Crystal & Symmetry & Case & Functional & Remark & Result & experiment \\
\hline
In3GaAs4 & I4/mmm & - & MN15-L & - & calculated band gap 0.00 eV & In0.75Ga0.25As (alloy, F-43m): band gap 0.57 eV (12 K, band-to-band photoluminescence peak) \\
CsMnOsO$_6$ & No. 149 & - & HSE06 hybrid DFT & - & net moment 0.44 μB per atom & - \\
AgAlO$_2$ & No. 194 & under +4.5% shear between [0001] and [11-20] & SOGGA11 & - & mean electron mass 0.51 electron masses & - \\
SnSi$_7$C$_3$Ge$_5$ & No. 160 & under +0.75% shear between [1-100] and [11-20] & r2SCAN meta-GGA & - & calculated band gap 0.00 eV & - \\
Pt$_6$InAl & No. 123 & - & PET-OMat-S (machine-learned potential) & - & shear modulus (Hill average) 64.85 GPa; Young's modulus (Hill average) 175.2 GPa; elastic constant C11 253.7 GPa; elastic constant C12 166.2 GPa; elastic constant C13 164.9 GPa; elastic constant C33 258.0 GPa & - \\
HfMo$_3$S$_6$Te$_2$ & No. 156 & - & optB86b-vdW & - & density of states within about 0.4 eV of the Fermi level 0.188 states/eV per atom & - \\
La$_2$Ag$_3$Al$_4$Ge & No. 115 & - & mBEEF & doubtful: it includes the strain energy of another functional's geometry & energy of formation -0.50 eV per atom & - \\
stannite Cu$_2$MnSnS$_4$ & - & - & DFT (PBEsol) & - & lattice constant a 5.418 Å; lattice constant c 10.69 Å; density 4.542 g/cm³; mean distance to the nearest neighbour 2.306 Å; shortest distance from Cu to its first shell of neighbours 2.274 Å; longest distance from Cu to its first shell of neighbours 2.274 Å & a = 5.548 Å (tetragonal), density 4.38 g/cm³ (tetragonal) \\